Calculated properties

When the (110) surface of 3C-SiC (space group F-43m) (20.0 Å film, hydrogen-capped) is calculated with LAK, the calculated minimum direct band gap is 2.410 eV. In the lab, bulk SiC (cubic, F-43m) shows a smallest direct gap of 6.0 eV (300 K).
When an isolated sheet of ZrSnF₆ (space group P2/c) (thickness of 2 layers) is calculated with PBE0@PBE, the calculated minimum direct band gap is 5.997 eV.
We ran LDA on orthorhombic Ag₂SO₄(0 0 1) (space group Fddd) (15.3 Å slab) and found that its calculated minimum direct band gap is 1.148 eV.
We ran HSE06@PBE on SnSiO₄(1 1 0) (space group C222₁) (15.3 Å slab) and found that its calculated minimum direct band gap is 4.575 eV.
When an isolated sheet of ZrHfS₆ (space group Pm) (1L nanosheet) is calculated with PBE0@PBE, the calculated minimum direct band gap is 2.793 eV.
When the (100) surface of alpha-cristobalite SiO2 (space group P43212) (5.1 Å film) is calculated with HSE06@PBE, the calculated minimum direct band gap is 7.504 eV. Experiment gives bulk SiO2 (P42/mnm) an optical gap of 8.75 eV (single crystal, 290 K, optical absorption threshold).
When AlScN₂ (space group P3m1) is calculated with PBEsol, the calculated minimum direct band gap is 3.218 eV.
We ran HSE06@PBE on AlN and found that its calculated minimum direct band gap is 5.393 eV. Experimentally, it has a band gap of 6.2 eV (wurtzite, 300 K, direct).
We ran HSE06@PBE on ZnO(10-10) (5.7 Å slab) and found that its calculated minimum direct band gap is 2.994 eV. When bulk ZnO (wurtzite, P63mc) is measured, the band gap is 3.2 eV.
When AlGaS₃(1 0 0) (space group C2/m) (7.6 Å slab) is calculated with PBEsol+D3, the calculated minimum direct band gap is 0.733 eV.
When the (11-20) surface of CdZn3O4 (space group P3m1) (4.9 Å film) is calculated with PBE+D3(BJ), the calculated minimum direct band gap is 1.379 eV. Experimentally, CdZn3O4 (alloy, P63mc) has a band gap of 2.46 eV (film, near-band-edge luminescence).
We ran GLLB-SC on AlGaN₂ (space group P-4m2) and found that its calculated minimum direct band gap is 4.413 eV.
We ran HSE06@PBE on LiNaSb₂Se₄(0 1 0) (space group Cm) (11.5 Å slab) and found that its calculated minimum direct band gap is 0.915 eV.
We ran HSE06@PBE on PtPdSe4 (space group P21/c) and found that its calculated minimum direct band gap is 1.364 eV.
When TaRhO₄ (space group I4₁md) is calculated with revTPSS, the calculated minimum direct band gap is 1.084 eV.
When TeO₂(0 0 1) (space group P4₃2₁2) (9.3 Å slab) is calculated with HSE06, the calculated minimum direct band gap is 3.924 eV. When bulk TeO2 (alpha-TeO2 (paratellurite), P41212) is measured, the smallest direct gap is 3.79 eV (powder, diffuse reflectance spectroscopy).
When a sheet of alpha-MgCl2 (space group R-3m) (2 layers) is calculated with WC, the calculated minimum direct band gap is 5.944 eV. When bulk MgCl2 (R-3m) is measured, the band gap is 9.2 eV.
We ran HSE06 on Al₂AsSb(11-20) (space group R3m) (10.6 Å slab) and found that its calculated minimum direct band gap is 1.677 eV.
We ran PBE on AlGaSb₂(0 1 0) (space group Pmc2₁) (22.7 Å slab) and found that its calculated minimum direct band gap is 0.553 eV.
When alpha-GeTe is calculated with HSE06@PBE, the calculated minimum direct band gap is 1.028 eV.
We ran r2SCAN+rVV10 on CdO(0 0 1) (space group P4₂/mnm) (5.4 Å slab) and found that its calculated minimum direct band gap is 0.688 eV. Measurements on bulk CdO (rocksalt, Fm-3m) find a smallest direct gap of 2.35 eV (direct optical gap).
We ran PBE on Zn₂Mg₃O₅ (space group C2/m) and found that its calculated minimum direct band gap is 3.265 eV.
We ran HSE06 on InN(1 1 0) (space group F-43m) (8.9 Å slab) and found that its calculated minimum direct band gap is 1.132 eV. In the lab, bulk InN (zincblende, F-43m) shows a band gap of 0.61 eV (direct).
When CdTe is calculated with HSE06@PBE, the calculated minimum direct band gap is 1.558 eV. When it is measured, the band gap is 1.44 eV.